{"formula": "Zr2SnSe5", "sg": "Cm", "xc": "HSE06", "computed least direct gap [eV]": 1.25, "computed band gap with spin-orbit coupling [eV]": 1.06}
{"formula": "TaCN3", "sg": "R32", "xc": "r2SCAN+rVV10", "computed least direct gap [eV]": 0.88}
{"formula": "Sr2WO4S", "sg": "P-1", "xc": "r²SCAN", "computed least direct gap [eV]": 2.49}
{"formula": "Bi4IrO9", "sg": "R-3c", "xc": "HSE06", "computed least direct gap [eV]": 1.34}
{"formula": "SiSeF8", "sg": "P212121", "xc": "r2SCAN+rVV10", "computed least direct gap [eV]": 6.11}
{"formula": "Mg2MnSnO6", "sg": "C2/m", "xc": "r2SCAN+U+rVV10", "computed least direct gap [eV]": 1.79}
{"formula": "CuSc2O4", "sg": "P21/c", "xc": "r²SCAN", "computed least direct gap [eV]": 1.66}
{"formula": "BaSrZrO4", "sg": "P-421m", "xc": "r²SCAN", "computed least direct gap [eV]": 3.88}
{"formula": "NiSc2O5", "sg": "P-1", "xc": "HSE06", "computed least direct gap [eV]": 2.02, "density [g/cm³]": 4.20}
{"formula": "MgSb2S4", "sg": "Cmc21", "xc": "HSE06", "computed least direct gap [eV]": 2.21}
{"formula": "alpha-calcium pentafluoroaluminate", "xc": "HSE06", "computed least direct gap [eV]": 9.63}
{"formula": "Mg12Cd2Zn4Ni3O21", "sg": "Cm", "xc": "r2SCAN+U", "computed least direct gap [eV]": 2.61}
{"formula": "yttrium niobate", "sg": "I41/amd", "xc": "HSE06", "computed least direct gap [eV]": 5.69, "computed band gap with spin-orbit coupling [eV]": 5.66, "observed": "YNbO4 (C2/c): band gap 4.1 eV (powder, absorption edge and luminescence excitation); YNbO4 (monoclinic fergusonite, C2/c): band gap 4.55 eV (powder, UV-vis diffuse reflectance)"}
{"formula": "InHf3N5", "sg": "P-1", "xc": "r²SCAN", "computed least direct gap [eV]": 1.60}
{"formula": "Hf2ON2", "sg": "R-3m", "xc": "HSE06", "computed least direct gap [eV]": 3.45, "density [g/cm³]": 9.03, "energy above competing phases [meV/atom]": 160}
{"formula": "LuInF6", "sg": "Fm-3m", "xc": "HSE06", "computed least direct gap [eV]": 8.13}
{"formula": "CsK2NaGe2Si2", "sg": "Pnma", "xc": "r2SCANh", "computed least direct gap [eV]": 2.16, "computed band gap with spin-orbit coupling [eV]": 2.13, "density [g/cm³]": 2.72}
{"formula": "calcium zirconium selenide", "sg": "R-3", "xc": "r²SCAN", "computed least direct gap [eV]": 2.03}
{"formula": "Zn2ScGaS5", "sg": "R3m", "xc": "HSE06", "computed least direct gap [eV]": 0.61, "computed band gap with spin-orbit coupling [eV]": 0.58}
{"formula": "lead molybdate", "sg": "P-1", "xc": "HSE06", "computed least direct gap [eV]": 2.96}
{"formula": "ZrMoO5", "sg": "C2221", "xc": "r2SCAN+rVV10", "computed least direct gap [eV]": 3.16}
{"formula": "Mn2VI6", "sg": "Pnnm", "xc": "r2SCAN+U+rVV10", "computed least direct gap [eV]": 2.37}
{"formula": "antiperovskite Ca3SnO", "sg": "Pm-3m", "xc": "HSE06", "computed least direct gap [eV]": 0.37}
{"formula": "AgPN2", "sg": "I-42d", "xc": "HSE06", "computed least direct gap [eV]": 4.17, "computed band gap with spin-orbit coupling [eV]": 3.31, "density [g/cm³]": 6.30, "energy above competing phases [meV/atom]": 144}
{"formula": "FeAuTe2", "sg": "I-42d", "xc": "HSE06", "computed least direct gap [eV]": 0.93, "computed band gap with spin-orbit coupling [eV]": 0.76}
{"formula": "TlNiInI6", "sg": "P-1", "xc": "r2SCAN+U", "computed least direct gap [eV]": 1.75}
{"formula": "strontium fluoride", "sg": "P63mc", "xc": "HSE06", "computed least direct gap [eV]": 8.58}
{"formula": "GeBPO5", "sg": "C2/c", "xc": "r2SCAN+rVV10", "computed least direct gap [eV]": 4.24}
{"formula": "MnGaAlTe4", "sg": "Pmn21", "xc": "HSE06", "computed least direct gap [eV]": 1.28}
{"formula": "cesium fluorosilicate", "sg": "Fm-3m", "xc": "HSE06", "computed least direct gap [eV]": 9.33}
{"formula": "CuTcN2", "sg": "P-6m2", "xc": "HSE06", "computed least direct gap [eV]": 1.13}
{"formula": "Ti2TcO6", "sg": "P21/c", "xc": "r2SCAN+U", "computed least direct gap [eV]": 1.45}